tetragonal ZrNi$_2$Ge$_3$ (space group I4/mmm)
functional: r2SCAN
mean atomic volume: 15.3 Å³ per atom

orthorhombic Hg$_2$SnSiP$_4$ (space group Ama2)
functional: PET-MAD-S 1.6 (machine-learned potential)
mean atomic volume: 23.3 Å³ per atom

InN (space group P42/mnm)
functional: PBEsol
mean atomic volume: 16.2 Å³ per atom
measured: InN (P63mc): volume = 15.39 Å³/atom (diffraction)

tetragonal ZrPt$_2$Si$_2$ (space group P4/nmm)
functional: r2SCAN
mean atomic volume: 16.1 Å³ per atom